First-principles data

Compound	Space group	Functional	Volume [Å³ per atom]	experiment
CoP3 skutterudite	-	revPBE	14.6	volume = 14.33 Å³/atom (diffraction)
orthorhombic Ag2CrO4	-	DFT-r2SCAN	13.7	volume = 13.99 Å³/atom (diffraction)
B2 ScAl	-	HSE06+D3	18.0	-
RbBa2P5O15	Pc	LAK	15.1	volume = 14.94 Å³/atom (173 K, diffraction)
B2 IrAl	Pm-3m	r²SCAN-L	13.6	-
cubic Fe5 O12 Tb3	Ia-3d	DFT-PBEsol	11.5	volume = 12.02 Å³/atom (diffraction)
monoclinic Cl1 I1	P21/c	r²SCAN0	37.5	volume = 35.72 Å³/atom (diffraction)
orthorhombic LaScO3	Pnma	RPBE	13.9	volume = 13.31 Å³/atom (diffraction)
tetragonal Br6 Te1 Tl2	P4/mnc	r²SCAN+D4	33.3	volume = 33.10 Å³/atom (diffraction)
h-LuMnO3	P63cm	r²SCAN+rVV10	11.8	volume = 12.04 Å³/atom (diffraction)
orthorhombic Ba1 F4 Ni1	Cmc21	revPBE	15.9	volume = 14.59 Å³/atom (296 K, diffraction)
rhombohedral Co3 S2 Sn2	R-3m	rVV10	16.2	volume = 15.54 Å³/atom (diffraction)